{"compound": "MnNNb", "space_group": "I41md", "method": "PBE", "D(E) averaged from about 0.2 eV below to about 0.2 eV above EF [states/eV per atom]": 0.672, "spin polarization near the Fermi level [%]": 22.44, "maximum site-projected spin moment [Bohr magnetons]": 2.022}
{"compound": "InSSbTe2", "space_group": "R3m", "system": "nanosheet, 2-layer", "method": "r²SCAN+D3(BJ)", "remark": "doubtful", "E_vac − E_VBM [eV]": 5.58}
{"compound": "Al2GaInP4", "space_group": "Cm", "system": "(010) face, d_slab = 5.9 Å", "method": "PBEsol", "surface energy γ [J m-2]": 0.92}
{"compound": "GeSb2Se2Te2", "space_group": "R3m", "system": "nanosheet, layer count 1", "method": "LAK", "remark": "doubtful", "electron affinity χ [eV]": 4.93}
{"compound": "C14 CaMg2", "system": "(10-10) face, d_slab = 16.2 Å", "method": "r2SCAN", "WF [eV]": 3.19}
{"compound": "GeSi5", "space_group": "Imm2", "system": "neutral Si interstitial (Si_i), 30-atom supercell, Si-rich conditions", "method": "SevenNet-0 (machine-learned potential)", "formation energy [eV]": 2.33}
{"compound": "BiSbSeTe2", "system": "nanosheet", "method": "HSE06", "E_vac − E_VBM [eV]": 5.50}
{"compound": "CdCs2F4", "space_group": "I4/mmm", "system": "(001) face, d_slab = 14.9 Å", "method": "HSE06", "calculated minimum vertical band gap [eV]": 6.523}
{"compound": "PbSSeSn", "space_group": "R3m", "system": "(11-20) face, d_slab = 8.5 Å", "method": "LDA", "electron affinity χ [eV]": 3.68}
{"compound": "Bi2Te3", "space_group": "R-3m", "system": "nanosheet, 2-layer", "method": "GLLB-SC", "calculated minimum vertical band gap [eV]": 0.998, "lab value": "bulk Bi2Te3 (R-3m): smallest direct gap 0.18 eV"}
{"compound": "Na4Fe2ZnCdAs4", "space_group": "I-42m", "method": "PBEsol", "remark": "not the ground state", "average volume per atom [A^3/atom]": 19.7}
{"compound": "Ga2TeSe", "space_group": "R3m", "system": "sheet, 2 layers", "method": "PBEsol+D3", "calculated band-gap energy [eV]": 0.96, "lab value": "GaTe0.5Se0.5 (alloy, monoclinic, C2/m): band gap 1.8 eV (nanostructure, photoluminescence)"}
{"compound": "ZrTiO4", "space_group": "P2/c", "system": "(001) surface, 10.2 Å film", "method": "LDA", "electron affinity χ [eV]": 3.95}
{"compound": "Li2NbO6Ta", "space_group": "R3", "method": "PBEsol", "maximum zone-centre vibrational frequency of the computational cell [cm^-1]": 891.9, "mixing energy relative to LiTaO3 and LiNbO3 in the R3c structure [meV/atom]": 1.800}
{"compound": "ordered GeS0.2Te0.8", "space_group": "Cm", "system": "neutral Te vacancy defect (Vac_Te) (site 4 of 4), supercell size: 30 atoms", "method": "HSE06@PBE", "remark": "doubtful", "calculated largest energy gap near the Fermi level [eV]": 0.352}
{"compound": "Bi3SbSe6", "system": "neutral Se vacancy (site 2 of 6) in a sheet, 20-atom cell", "method": "PBE+D4", "remark": "doubtful", "E_vac − E_VBM [eV]": 5.33}
{"compound": "AlAsGaSb", "space_group": "R3m", "method": "PBE", "Hill shear modulus [GPa]": 33.92, "Young's modulus (Voigt–Reuss–Hill average) [GPa]": 84.36, "elastic stiffness c11 [GPa]": 106.2, "elastic stiffness c12 [GPa]": 32.14, "elastic stiffness c13 [GPa]": 25.98}
{"compound": "D03 Fe3Ga", "space_group": "Fm-3m", "method": "SevenNet-0 (machine-learned potential)", "average volume per atom [A^3/atom]": 12.0, "lab value": "Fe3Ga (Pm-3m): volume 12.67 Å³/atom (diffraction)"}
{"compound": "HfZrN2", "space_group": "C2/m", "system": "(010) surface, 6.4 Å film", "method": "r2SCAN", "D(E) averaged from about 0.2 eV below to about 0.2 eV above EF [states/eV per atom]": 0.506}
{"compound": "CuInNi", "space_group": "P3m1", "system": "(11-20) face, d_slab = 6.3 Å", "method": "PBE", "D(E) averaged from about 0.2 eV below to about 0.2 eV above EF [states/eV per atom]": 0.641}
{"compound": "AlN3Sc2", "space_group": "I4/mmm", "system": "neutral Al-on-Sc antisite (Al_Sc), relative to the pure elements, supercell of 30 atoms", "method": "LDA", "remark": "doubtful: it includes the strain energy of another functional's geometry", "formation energy [eV]": 2.15}
{"compound": "Li3Ag", "space_group": "P63/mmc", "system": "(0001) surface, 9.3 Å film", "method": "RPBE", "remark": "doubtful: it includes the strain energy of another functional's geometry", "surface energy γ [J m-2]": 0.55}
{"compound": "B2 NiAl", "space_group": "Pm-3m", "method": "SevenNet-0 (machine-learned potential)", "average volume per atom [A^3/atom]": 12.0, "lab value": "volume 11.96 Å³/atom (diffraction)"}
{"compound": "pyrite-type As2Ni", "space_group": "Pa-3", "method": "PBE", "unit cell dimension a [Å]": 5.796, "ρ_calc [g/cm^3]": 7.113, "mean NN distance [Å]": 2.406, "shortest interatomic distance [Å]": 2.406, "lab value": "a = 5.77 Å (diffraction), density 7.24 g/cm³ (pyrite, 298 K)"}
{"compound": "cubic Rb2Se", "system": "(111) face, d_slab = 9.2 Å", "method": "HSE06@PBE", "calculated minimum vertical band gap [eV]": 2.740}
{"compound": "Ga3AlN3P", "space_group": "Cm", "system": "(010) surface, 6.7 Å film", "method": "LDA", "remark": "doubtful: it includes the strain energy of another functional's geometry", "surface energy γ [J m-2]": 1.03}
{"compound": "CdH4MgO4", "space_group": "C2/m", "method": "vdW-DF-C09", "bulk modulus K [GPa]": 65}
{"compound": "2H-Te2W", "system": "nanosheet, 2-layer", "method": "PBE+SOC", "harmonic mean of the directional hole effective masses [m0]": 0.313}
{"compound": "CrVP2", "space_group": "Imm2", "system": "(010) surface, 9.4 Å film", "method": "PBE", "remark": "doubtful", "surface energy γ [J m-2]": 2.53}
{"compound": "monoclinic HfO2", "space_group": "P21/c", "method": "HSE06", "calculated band-gap energy [eV]": 5.58, "lab value": "band gap 5.8 eV (monoclinic)"}
{"compound": "Ba4GeIn2Mg2Si3", "space_group": "Fmm2", "method": "revPBE+D3(BJ)", "remark": "doubtful: it includes the strain energy of another functional's geometry", "mixing energy relative to Ba2MgInGe2 and Ba2MgInSi2 in the Pmm2 structure [meV/atom]": 1.104}
{"compound": "alpha-GeSe", "system": "nanosheet, layer count 1", "method": "rev-vdW-DF2", "remark": "doubtful", "electron effective mass m* [m0]": 0.20}